[HSE06@PBE] hexagonal ordered W0.5Mo0.5Se2 (P-6m2), +2% biaxial strain in the (0001) plane, other dimensions held: theoretical E_g (direct) = 1.559 eV; vs lab value: unstrained W0.5Mo0.5Se2 (alloy, P63/mmc): smallest direct gap 1.56 eV (optical absorption at room temperature)
[GW (G₀W₀@PBEsol)] 4H-SiC (P6_3mc): theoretical E_g (direct) = 4.325 eV; vs lab value: SiC (3C, F-43m): smallest direct gap 6.0 eV (298 K)
[HSE06@PBE] monoclinic ordered In0.5Ga0.5AlO3 (Cm), +1.5% uniaxial strain along [001]: theoretical E_g (direct) = 4.529 eV
[HSE06@PBE] tetragonal SnHfGe2O8 (I-4), +1.6% uniaxial strain along [001]: theoretical E_g (direct) = 4.125 eV
[HSEsol] orthorhombic ReW2NbSe8 (Pmm2): theoretical E_g (direct) = 1.449 eV
[PBEsol0] orthorhombic ordered Mg0.4Hg0.6O (Imm2): theoretical E_g (direct) = 1.409 eV
[HSE06] ordered W0.5Mo0.5SSe, 2D sheet: theoretical E_g (direct) = 1.980 eV
[RPBE] cubic PtK2Br6: theoretical E_g (direct) = 1.185 eV
[GLLB-SC] orthorhombic TiSrO2Se (Pmm2): theoretical E_g (direct) = 2.324 eV
[HSE06@PBE] 2H-ZnSe: theoretical E_g (direct) = 2.433 eV; vs lab value: band gap 2.8 eV (wurtzite, 300 K, direct)
[HSE06] alpha-Si3N4 (P31c), -2.25% biaxial strain in the (0001) plane, other dimensions held: theoretical E_g (direct) = 6.477 eV; vs lab value: unstrained Si3N4 (P31c): optical gap 5.6 eV (powder, diffuse reflectance edge)
[HSEsol] monoclinic VTaO5 (P2/m), +3% biaxial strain in the (001) plane: theoretical E_g (direct) = 2.502 eV